Computed values

Ti₃GeO₈ in P3m1, no. 156 was studied in DFT-PBEsol, where its mean electronic dielectric constant ε_∞ equals 2.926, its orientationally averaged refractive index in the long-wavelength limit equals 1.710 and its birefringence (n_e − n_o) equals -0.003.
Within DFT-PBEsol, ordered GaP₀.₅As₀.₅ in Cm, no. 8 (remark: doubtful) is found to have a mean electronic dielectric constant ε_∞ of 12.03 and an orientationally averaged refractive index in the long-wavelength limit of 3.469.
Within DFT-r2SCAN, MgAl₂S₄ in Fd-3m, no. 227 is found to have a mean electronic dielectric constant ε_∞ of 5.076.
BaSrTi₂O₆ in Fm-3m, no. 225 was studied in DFT-PBE, where its mean electronic dielectric constant ε_∞ equals 6.554, its orientationally averaged refractive index in the long-wavelength limit equals 2.560 and its birefringence (n_e − n_o) equals 0.000. In experiments on Ba0.5Sr0.5TiO3 (alloy, Pm-3m), the electronic permittivity is 5.72 (298 K, square of refractive index, film deposited at 40% OMR, refractive index squared) and the refractive index is 2.45 (film, at 470 nm, 298 K).
CsRbPdHgI₆ in I-4m2, no. 119 was studied in DFT-PBE (remark: doubtful), where its mean electronic dielectric constant ε_∞ equals 6.765 and its orientationally averaged refractive index in the long-wavelength limit equals 2.601.
Within DFT-PBE, Be₂SiGeAs₄ in I-4, no. 82 (remark: doubtful) is found to have a mean electronic dielectric constant ε_∞ of 12.01 and an orientationally averaged refractive index in the long-wavelength limit of 3.466.
Within DFT-PBEsol, Li₄SiGeO₆ in Cm, no. 8 is found to have a mean electronic dielectric constant ε_∞ of 2.884 and an orientationally averaged refractive index in the long-wavelength limit of 1.698.
c-BAs was studied in DFT-PBE, where its mean electronic dielectric constant ε_∞ equals 9.868, its orientationally averaged refractive index in the long-wavelength limit equals 3.141 and its birefringence (n_e − n_o) equals 0.000. As measured, BAs (F-43m) has a refractive index of 3.02 (single crystal, at 778 nm, Brewster angle).